Computed values

PET-OMat-S (machine-learned potential) gives CoFe2Ge (P4/mmm, tetragonal) (remark: without LO-TO splitting) a highest zone-center phonon frequency of 277 cm-1.

In the lab, unstrained Sb2SnTe4 (rhombohedral septuple-layer, R-3m) shows a highest zone-centre phonon of 162.4 cm⁻¹ (single crystal, 300 K, Raman). BEEF-vdW predicts that Sb2SnTe4 (R-3m, rhombohedral) (under biaxial strain of -2.4% in the (0001) plane) (remark: without LO-TO splitting) has a highest zone-center phonon frequency of 165 cm-1.

DFT-r2SCAN predicts that AgBaNaSe4V (I-4, tetragonal) (remark: without LO-TO splitting) has a highest zone-center phonon frequency of 321 cm-1.

DFT-r2SCAN gives AlHf2 (P63/mmc, hexagonal) (remark: without LO-TO splitting) a highest zone-center phonon frequency of 307 cm-1.

DFT-PBEsol gives BrFr2I3Tl2 (Pm, monoclinic) (remark: without LO-TO splitting) a highest zone-center phonon frequency of 73 cm-1.

PET-OMat-S+D3(BJ) (machine-learned potential) predicts that Cd3STe3Zn (R3m, rhombohedral) (remark: without LO-TO splitting) has a highest zone-center phonon frequency of 269 cm-1.

PET-OMat-S (machine-learned potential) gives MgPb2S4Sn (C2/m, monoclinic) (remark: without LO-TO splitting) a highest zone-center phonon frequency of 242 cm-1.

DFT-PBEsol gives AuBaGa2Zn (Imm2, orthorhombic) (remark: without LO-TO splitting) a highest zone-center phonon frequency of 175 cm-1.

DFT-r2SCAN predicts that Ga3O7V (R3m, rhombohedral) (under biaxial strain of +1% in the (11-20) plane) (remark: without LO-TO splitting) has a highest zone-center phonon frequency of 1008 cm-1.

DFT-r2SCAN gives Mo3Nb (Fm-3m, cubic) (remark: without LO-TO splitting) a highest zone-center phonon frequency of 249 cm-1.

DFT-PBEsol gives Ag2HgPbTe4 (I-42m, tetragonal) (remark: without LO-TO splitting) a highest zone-center phonon frequency of 147 cm-1.

PET-OMAD-S (machine-learned potential) predicts that Li3YAs2 (P-3m1) (remark: without LO-TO splitting) has a highest zone-center phonon frequency of 443 cm-1.